PET-OMAD-S+D3(BJ) (machine-learned potential) run on Al4Te2SeS (P3m1) finished: shear modulus (Hill average) = 19.85 GPa, Young's modulus (Hill average) = 50.04 GPa, elastic constant C11 = 86.07 GPa, elastic constant C12 = 24.95 GPa, elastic constant C13 = 16.08 GPa, elastic constant C33 = 45.27 GPa
PBE run on Hf2S (dihafnium sulfide) (P6_3/mmc), at p = 12 GPa (remark: without LO-TO splitting) finished: top optical phonon = 356 cm⁻¹
MACE-MPA-0 (machine-learned potential) run on CdZnO2 (P4/mmm) (remark: without LO-TO splitting) finished: top optical phonon = 452 cm⁻¹
PET-OMat-S (machine-learned potential) run on GeSc2Te4, sheet, +2.4% uniaxial strain along a shortest lattice vector, other dimensions held finished: energy relative to the unstrained cell = 3.086 meV/atom, uniaxial stress, positive in tension = 1.865 N/m
PBEsol run on AlNbO4 (aluminum niobate) (P-4m2) finished: theoretical band gap = 2.2 eV
PBE run on ZnCoO2 (R-3m), relaxed from R-3m (remark: not the ground state) finished: volume = 10 Å³ per atom
PBEsol run on NbWMo3 (Fmm2) finished: volume = 16 Å³ per atom
PBE+U run on SmBiV2O8 (I-4m2) finished: lattice constant a = 7.383 Å, lattice constant c = 6.473 Å
PBEsol+U run on Sn2Zn2P3As (C2), (010) plane strained biaxially by +2% finished: hole mass (harmonic mean over directions) = 0.127 m_e
r2SCAN run on ScTiN2 (Pmmn) finished: density of states within about 0.2 eV of the Fermi level = 0.294 states/eV per atom
PBE run on CdFe6Ge6 (Cmcm) finished: energy of formation = 0.0 eV per atom
PBEsol run on AgNO3 (silver nitrate) (R3c), -1% strain applied along the [0001] axis finished: volume = 13 Å³ per atom [experiment: unstrained AgNO3 (Pbca): volume = 12.97 Å³/atom (diffraction)]